Computed values

Ni by rSCAN -> volume 11 Å³/atom; vs observed: volume = 10.94 Å³/atom (293 K, diffraction)